Q: What does r²SCAN+U give for KMgPuBr₆ [P-31c, no. 163]?
A: The volume is 35.6 Å³/atom.

When LaAg2Si2 (I4/mmm) is measured, the volume is 19.63 Å³/atom (diffraction).
Q: What does r2SCAN give for LaAg2Si2 [P4/nmm]?
A: The volume is 20.1 Å³/atom.

Task: estimate the r2SCAN result for Ba2Cu(AsO4)2 [C2/m].
Answer: gap slope with pressure 6.8 meV/GPa, calculated gap slope with log volume -0.39 eV, calculated least direct gap slope with log volume -0.60 eV, log moment slope with log volume 0.05 and hydrostatic bulk modulus 56.6 GPa

Q: What does r2SCAN give for Ni₂PdCu₆ [P-6m2, no. 187]?
A: The states at the Fermi level per eV per atom of its element (Ni 3d) is 0.94, the states at the Fermi level per eV per atom of its element (Pd 4d) is 0.50 and the states at the Fermi level per eV per atom of its element (Cu 3d) is 0.098.

Task: estimate the r²SCAN+U result for Ra₂La₂Cu₂Ti₂O₁₁ [P4/mmm, no. 123].
Answer: electrons per atom (filled shells, Ti 3d) 1.9, band centre from the valence band top (filled shells, Ti 3d) -3.35 eV, electrons per atom (filled shells, O 2p) 5.0 and band centre from the valence band top (filled shells, O 2p) -2.26 eV

Q: What does HSE06 give for Pu₃Cl₇F [Cm, no. 8]?
A: The calculated least direct gap is 0.19 eV.

Task: estimate the r2SCAN result for La₆Ge₃S₁₄ [P3, no. 143].
Answer: distance to the next valence band 1.07 eV

Q: What does r2SCAN give for Li₄PdCd [Cmcm, no. 63]?
A: The mean Bader charge (Li) is 0.84 e, the mean Bader charge (Pd) is -2.04 e and the mean Bader charge (Cd) is -1.33 e.

Q: What does r2SCAN give for Mg₅Ir₆Si [Immm, no. 71]?
A: The permittivity at 633 nm (ε1) is -0.56 and the permittivity at 633 nm (ε2) is 11.

Q: What does r2SCAN give for η-AuSn₄ [Ccce, no. 68]?
A: The states at Fermi level with spin-orbit coupling is 0.43 per eV per atom.

Task: estimate the r2SCAN result for Ta3WMn4 [Pmmm].
Answer: field gradient Vzz (W) -2.64 ×10²¹ V/m² and field gradient's asymmetry (W) 0.73

Q: What does r²SCAN+SOC give for SrCa₂HgF₈ [Pmmm, no. 47]?
A: The valence spin splitting is 0.00 meV, the valence spin splitting coefficient α is 0.00 eV Å, the conduction spin splitting is 0.00 meV and the conduction spin splitting coefficient α is 0.00 eV Å.

In the lab, Zn2GeO4 (R-3) shows a bulk modulus of 117.8 GPa (powder, 295 K, synchrotron X-ray diffraction in a diamond anvil cell).
Q: What does r2SCAN give for Zn2GeO4 [P4122]?
A: The gap slope with pressure is 34.4 meV/GPa, the calculated gap slope with log volume is -6.44 eV, the calculated least direct gap slope with log volume is -6.27 eV and the hydrostatic bulk modulus is 187 GPa.

Task: estimate the r2SCAN result for CaGa₂Bi [P4/mmm, no. 123].
Answer: colour CIELAB (L*) 89, colour CIELAB (a*) 0.00, colour CIELAB (b*) 1 and colour CIELAB (C*) 1

Task: estimate the r²SCAN+rVV10 result for Rb₅PtAs₂ [P6₃/mmc, no. 194].
Answer: bulk modulus 18 GPa

Q: What does r2SCAN give for MgNiIn₅ [P4/mmm, no. 123]?
A: The mean Bader charge (Mg) is 1.50 e, the mean Bader charge (Ni) is -0.51 e and the mean Bader charge (In) is -0.20 e.

Q: What does r2SCAN give for NaTcRhP₂ [I-4m2, no. 119]?
A: The interband ε2 (0.5 eV) is 37, the interband ε2 (0.75 eV) is 17, the interband ε2 (1 eV) is 12, the interband ε2 (1.25 eV) is 14, the interband ε2 (1.5 eV) is 17 and the interband ε2 (2 eV) is 17.

Q: What does r2SCAN give for Ti₃Nb₂MoB₄ [Amm2, no. 38]?
A: The elastic constant (C11) is 421 GPa, the elastic constant (C12) is 126 GPa, the elastic constant (C13) is 129 GPa, the elastic constant (C22) is 455 GPa, the elastic constant (C23) is 129 GPa and the elastic constant (C33) is 404 GPa.

Q: What does HSE06 give for BaZnGaF₇ [P2₁/c, no. 14]?
A: The calculated band gap is 7.41 eV.

Task: estimate the r2SCAN result for ScRuIrGa [F-43m].
Answer: absorption of a small sphere in water (400 to 700 nm) 13 μm²/μm³ and absorption of a small sphere in water (700 to 1350 nm) 8.5 μm²/μm³

Task: estimate the r²SCAN shifted to the HSE06 gap result for Sr₆Bi₂Ga₁₂O₂₇ [R3, no. 146].
Answer: refractive index at long wavelengths 1.82, electronic permittivity 3.32, refractive index at 589 nm 1.86, birefringence at long wavelengths 0.012, birefringence at 589 nm 0.012 and Abbe number 32

Q: What does r2SCAN give for Hf₂ZrAlN [Cmcm, no. 63]?
A: The colour CIELAB (L*) is 75, the colour CIELAB (a*) is 0.00, the colour CIELAB (b*) is 2 and the colour CIELAB (C*) is 2.

Task: estimate the r2SCAN result for La₃Ta₂N₆ [I4/mmm, no. 139].
Answer: mean Bader charge (La) 1.88 e, mean Bader charge (Ta) 2.32 e and mean Bader charge (N) -1.72 e

Q: What does r²SCAN+rVV10 give for Sr₈N₄S [F-43m, no. 216]?
A: The field gradient Vzz (N) is -0.77 ×10²¹ V/m², the field gradient's asymmetry (N) is 0.00, the quadrupole coupling size (N) is 0.379 MHz, the highest NQR line (N) is 0.284 MHz and the field gradient Vzz (S) is 0.00 ×10²¹ V/m².